First-principles data

Experimentally, CsOsO3N (Pnma) has a volume of 20.53 Å³/atom (diffraction). PBE predicts that monoclinic CsOsO3N in C2/m, #12 has a volume of 22.9 A^3/atom.
PBEsol gives triclinic CaWN3 in P1, #1 a volume of 13.3 A^3/atom.
Experimentally, ZrBr (R-3m) has a volume of 24.86 Å³/atom (diffraction). rev-vdW-DF2 predicts that rhombohedral ZrBr in R-3m, #166 has a volume of 24.9 A^3/atom.
Experimentally, PtPb (P63/mmc) has a volume of 21.49 Å³/atom (diffraction). r2SCAN predicts that hexagonal PtPb has a volume of 22.3 A^3/atom.
r2SCAN gives Ti3BC2 in R-3m a volume of 10.5 A^3/atom.
Experimentally, Sb2O3 (Fd-3m) has a volume of 17.10 Å³/atom (diffraction). r2SCAN gives monoclinic Sb2O3 in P21/c, #14 a volume of 17.7 A^3/atom.
r²SCAN+rVV10 predicts that tetragonal Ba3Sc2H2O5 in I4/mmm, #139 has a volume of 16.0 A^3/atom.
r²SCAN+rVV10 gives triclinic Li2B5N5(BH4)2 in P1, #1 a volume of 8.8 A^3/atom.
PBE+D3 predicts that rhombohedral SbCl3 in R3c, #161 has a volume of 30.4 A^3/atom.
r²SCAN+rVV10 gives H-phase Ti2AlC a volume of 13.8 A^3/atom.
r2SCAN gives tetragonal Cs2UO4 in I4/mmm, #139 a volume of 20.7 A^3/atom.
When SnCl2 (Pnma) is measured, the volume is 26.49 Å³/atom (diffraction). r²SCAN+rVV10 gives SnCl2 in P-3m1 a volume of 29.6 A^3/atom.